DFT results

Crystal; Space group; Case; Method; Remark; Result; experiment
hexagonal Pd-Zn compound Pd3Zn; P63/mmc; -; GGA-PBE; -; formation energy -0.30 eV per atom; -
trigonal Li2BaMgAsPO8; P3; -; r²SCAN; -; "calculated widest gap near the Fermi level 5.071 eV; calculated gap between filled and empty levels 5.071 eV"; -
(010) monoclinic Ge4SSeTe2 surface; Cm; film thickness 4.0 Å; GGA-PBEsol; -; electron affinity 4.04 eV; -
(001) monoclinic yttrium niobate surface; P2/c; film thickness 7.9 Å; GGA-PBEsol; -; calculated smallest direct gap 3.686 eV; bulk YNbO4 (C2/c): band gap 4.4 eV (transmittance)
KAlMo2O8; P-3m1; (10-10) surface, 9.7 Å film; GGA-PBE; doubtful: the cell isn't fully relaxed; ionization energy 6.33 eV; -
monoclinic In3Ga2PAs4; Cm; neutral vacancy on the In sublattice (next to 3 As and 1 P), 30-atom simulation cell, with respect to the elemental phases; MACE-MPA-0 (machine-learned potential); -; formation energy 2.29 eV; -
TiNbMo2; Imm2; (010) surface, 4.4 Å film; GGA-PBE; -; density of states within about 0.2 eV of the Fermi level 1.291 states/eV per atom; -
(11-20) trigonal SnSi4C3Ge2 surface; P3m1; film thickness 3.5 Å; PBE+D3(BJ); -; electron affinity 4.22 eV; -
Ti6C5N; P-3m1; -; r²SCAN; -; "lattice constant a 3.055 Å; lattice constant c 14.94 Å"; -
trigonal Ga4Se3S; P3m1; neutral antisite S on the Se sublattice (site 2 of 3), +2% biaxial (0001) strain, 32-atom supercell, elemental reference states; PBE+D3; doubtful: it includes the strain energy of another functional's geometry; formation energy -0.26 eV; -
CdCl2-type manganese(II) chloride; -; two-dimensional structure, 1-layer slab; rev-vdW-DF2; not the ground state; formation energy -1.12 eV per atom; -
CoFe; Cmmm; (010) surface, 8.1 Å film; GGA-PBE; doubtful; density of states within about 0.2 eV of the Fermi level 0.887 states/eV per atom; -
rhombohedral Ru-Cu-Al compound RuCuAl4; R-3m; neutral antisite Cu on the Ru sublattice, 24-atom simulation cell, with respect to the elemental phases; LAK; doubtful: it includes the strain energy of another functional's geometry; formation energy 0.61 eV; -
monoclinic Si2CO6; C2; N substitutional on O (site 1 of 3), with 4.17% nitrogen; GGA-PBEsol; -; "net spin moment of the cell 1 μB; largest spin moment on one atom 0.382 μB"; -
orthorhombic Pd2SiGe; Pmc21; C substitutional on Si, substituted fraction x = 1/8; GGA-PBEsol; -; "lattice constant a 3.438 Å; lattice constant b 6.202 Å; lattice constant c 5.629 Å; mean distance from the doped site to its 8 nearest neighbours 2.569 Å; change in volume per atom -1.221 %"; -
In3AlGaAs5; Cm; (010) surface, 8.4 Å film; r2SCAN+D3(BJ)-ATM; doubtful: it includes the strain energy of another functional's geometry; surface energy 0.73 J/m²; -
orthorhombic cesium aluminum hydride; -; Co substitutional on Al, substituted fraction x = 1/4; HSEsol; -; "calculated widest gap near the Fermi level 4.266 eV; calculated gap between filled and empty levels 4.266 eV"; -
NiAl2; I4/mmm; Ge substituting for Al, 1 in 18; TPSS; -; density of states within about 0.4 eV of the Fermi level 0.289 states/eV per atom; -
(0001) hexagonal Mo-Sn compound MoSn2 surface; P6222; film thickness 12.3 Å; GGA-PBEsol; -; work function 4.29 eV; -
tetragonal BNbO4; I41/amd; neutral vacancy on the O sublattice, 36-atom simulation cell, with respect to the elemental phases; GGA-PBEsol; doubtful: it includes the strain energy of another functional's geometry; formation energy 5.28 eV; -
(11-20) ferroelectric lithium tantalate surface; -; film thickness 7.7 Å; GGA-PBE; doubtful: it includes the strain energy of another functional's geometry; surface energy 1.36 J/m²; -
rhombohedral indium gallium selenide InGaSe3; R3m; -; PBE+D3(BJ); -; "elastic constant C13 15.26 GPa; elastic constant C33 46.42 GPa; elastic constant C44 9.66 GPa; Poisson's ratio (Hill average) 0.289"; -
trigonal GeSiCSn; P3m1; neutral vacancy on the Sn sublattice (site 2 of 3), 36-atom supercell; GGA-PBEsol; -; "mean outward shift of the defect site's first shell of neighbours -0.126 Å; largest shift of a host atom 2.276 Å"; -
(010) monoclinic barium silver hafnium oxide BaAg2HfO4 surface; C2/m; film thickness 6.8 Å; GGA-PBEsol; -; electron affinity 2.64 eV; -